Calculated properties

When TiNbN₂ (space group C2/m, #12) is calculated with PBEsol, the unit-cell edge length a is 10.05 Å, the lattice parameter b is 3.033 Å, the unit cell dimension c is 5.294 Å, the theoretical density is 7.070 g/cc, the mean nearest-neighbor separation is 2.119 Å and the lattice angle β of the conventional cell is 100.5 degrees.

Experimentally, unstrained Cs6OCl4 (R-3c) has a = 13.247, c = 16.58 Å (diffraction). We ran PBE on Cs6OCl4 (space group R-3c) (+2% biaxial strain in the (0001) plane) and found that its unit-cell edge length a is 13.83 Å, its unit cell dimension c is 16.74 Å, its theoretical density is 3.433 g/cc, its mean nearest-neighbor separation is 3.134 Å, its shortest center-to-vertex distance in the Cs coordination polyhedron is 2.884 Å and its distance from Cs to its farthest first-shell neighbor is 2.884 Å.

We ran PBEsol on InGaPSb (space group P3m1, #156) and found that its unit-cell edge length a is 4.225 Å, its unit cell dimension c is 6.959 Å, its theoretical density is 5.206 g/cc, its mean nearest-neighbor separation is 2.482 Å, its shortest center-to-vertex distance in the Sb coordination polyhedron is 2.617 Å and its distance from Sb to its farthest first-shell neighbor is 2.821 Å.

We ran PBE on Ca₂InTaO₆ (space group P4/mmm, #123) and found that its unit-cell edge length a is 4.065 Å, its unit cell dimension c is 8.255 Å, its theoretical density is 5.744 g/cc and its mean nearest-neighbor separation is 2.135 Å.

We ran PBE on YCd₄SbO₄ (space group P4/mmm, #123) (at 5 gigapascals) and found that its unit-cell edge length a is 4.674 Å, its unit cell dimension c is 7.968 Å, its theoretical density is 6.910 g/cc, its mean nearest-neighbor separation is 2.311 Å, its shortest center-to-vertex distance in the Sb coordination polyhedron is 2.904 Å and its distance from Sb to its farthest first-shell neighbor is 2.904 Å.

We ran r2SCAN on SrTiNi2Zn (space group Amm2) and found that its unit-cell edge length a is 3.237 Å, its lattice parameter b is 3.771 Å, its unit cell dimension c is 15.05 Å, its theoretical density is 5.753 g/cc, its mean nearest-neighbor separation is 2.486 Å and its shortest center-to-vertex distance in the Sr coordination polyhedron is 3.011 Å.

We ran PBE+D3(BJ) on Mo4SeS7 (space group Cm) (+0.75% biaxial strain in the (001) plane) and found that its unit-cell edge length a is 25.14 Å, its lattice parameter b is 3.187 Å, its unit cell dimension c is 5.466 Å, its theoretical density is 5.345 g/cc, its mean nearest-neighbor separation is 2.408 Å and its shortest center-to-vertex distance in the Se coordination polyhedron is 2.522 Å.

We ran PBE+D3(BJ) on ordered InSe₀.₅S₀.₅ (space group P3̄m1, #164) (biaxially strained by -0.5% in the (0001) plane) and found that its unit-cell edge length a is 3.926 Å, its unit cell dimension c is 16.45 Å, its theoretical density is 5.154 g/cc, its mean nearest-neighbor separation is 2.587 Å, its shortest center-to-vertex distance in the S coordination polyhedron is 2.541 Å and its distance from S to its farthest first-shell neighbor is 2.541 Å.